OFR2 predicts that InSb2Se4 (#12) (C2/m ordered phase, 47% dissimilar pairs) (remark: doubtful: it includes the strain energy of another functional's geometry) has a formation energy of -0.31 eV per atom.
r2SCAN+D3(BJ) gives Ga4S3Se2Te (#8) (remark: doubtful: it includes the strain energy of another functional's geometry) a formation energy of -0.57 eV per atom.
r2SCAN meta-GGA gives Ba5Sb2OSe (#123) a formation energy of -1.88 eV per atom.
r2SCAN meta-GGA gives Bi2LaInO6 (#146) a formation energy of -2.01 eV per atom.
DFT (PBEsol) predicts that Y3TiN (#221) (remark: doubtful) has a formation energy of -0.51 eV per atom.
r2SCAN+D3(BJ) predicts that Sn3S2SeTe3 (R3) has a formation energy of -0.26 eV per atom.
MACE-MPA-0 (machine-learned potential) predicts that Pt2CoNi9 (#123) has a formation energy of -0.04 eV per atom.
r2SCAN+D3(BJ) gives Ge2S2TeSe (Pmc21) a formation energy of -0.16 eV per atom.
HSE06 hybrid DFT gives ScCu2Al3 (#191) (remark: doubtful: it includes the strain energy of another functional's geometry) a formation energy of -0.37 eV per atom.
AM05 predicts that Cs2CrClBr5 (I4mm) (spins ferromagnetic) (remark: doubtful: it includes the strain energy of another functional's geometry) has a formation energy of -1.42 eV per atom.
PET-OMat-S (machine-learned potential) predicts that ZrFeGa5 (#123) has a formation energy of -0.38 eV per atom.
revTPSS gives ScSb (P63/mmc) a formation energy of -1.00 eV per atom. In experiments on ScSb (Fm-3m), the formation enthalpy is -224 kJ/mol (298 K, direct synthesis calorimetry).
r2SCAN+rVV10 predicts that CdMg3Se2Te2 (#160) (remark: doubtful: it includes the strain energy of another functional's geometry) has a formation energy of -1.05 eV per atom.
OFR2 predicts that Co4MgIn3 (P4/mmm) (remark: doubtful: it includes the strain energy of another functional's geometry) has a formation energy of 0.13 eV per atom.
r2SCAN meta-GGA gives Ga2Al2AsSb3 (C2) a formation energy of -0.30 eV per atom.
DFT (PBEsol) gives MoWFe2As4 (Pm) a formation energy of -0.16 eV per atom.
RPA@PBEsol predicts that CrRuFeGa (F-43m) (remark: doubtful: it includes the strain energy of another functional's geometry) has a formation energy of -0.14 eV per atom.
HSE06 hybrid DFT predicts that Pb6S2SeTe3 (#47) has a formation energy of -0.45 eV per atom.
rVV10 predicts that Ca2NiCu3Ga4 (P-4m2) (remark: doubtful: it includes the strain energy of another functional's geometry) has a formation energy of -0.33 eV per atom.
rev-vdW-DF2 gives NdOBiS2 (#129) a formation energy of -1.84 eV per atom.
PET-OMAD-S (machine-learned potential) predicts that ZrGaZn2 (#139) has a formation energy of -0.25 eV per atom.
PET-OMat-S (machine-learned potential) predicts that Fe5Pt6Mn (#65) has a formation energy of -0.25 eV per atom.
HSE06 hybrid DFT gives Ag7Zn3 (#12) (remark: doubtful: it includes the strain energy of another functional's geometry) a formation energy of -0.02 eV per atom.
MACE-MPA-0 (machine-learned potential) gives RhLi7 (#225) a formation energy of -0.03 eV per atom.
PBEsol+D3(BJ) predicts that NaAg2AlCl6 (#225) (remark: doubtful: it includes the strain energy of another functional's geometry) has a formation energy of -1.00 eV per atom.
DFT-LDA gives Cu2ZnGeTe4 (#82) (remark: doubtful: it includes the strain energy of another functional's geometry) a formation energy of -0.13 eV per atom.
r2SCAN meta-GGA predicts that CaAu4Ag2 (I4/mmm) has a formation energy of -0.38 eV per atom.
MS2 gives BeAg2GeS4 (#82) (remark: doubtful: it includes the strain energy of another functional's geometry) a formation energy of -0.46 eV per atom.
PET-OMAD-S+D3(BJ) (machine-learned potential) predicts that Sc2InAlN4 (Cm) has a formation energy of -1.38 eV per atom.
rev-vdW-DF2 gives VSn2PtSe8 (#164) a formation energy of -0.39 eV per atom.
vdW-DF-cx predicts that Hf2Fe2Zn (#71) has a formation energy of -0.28 eV per atom.
r2SCAN+rVV10 predicts that VCrCl4I2 (#12) (remark: not the ground state) has a formation energy of -1.36 eV per atom.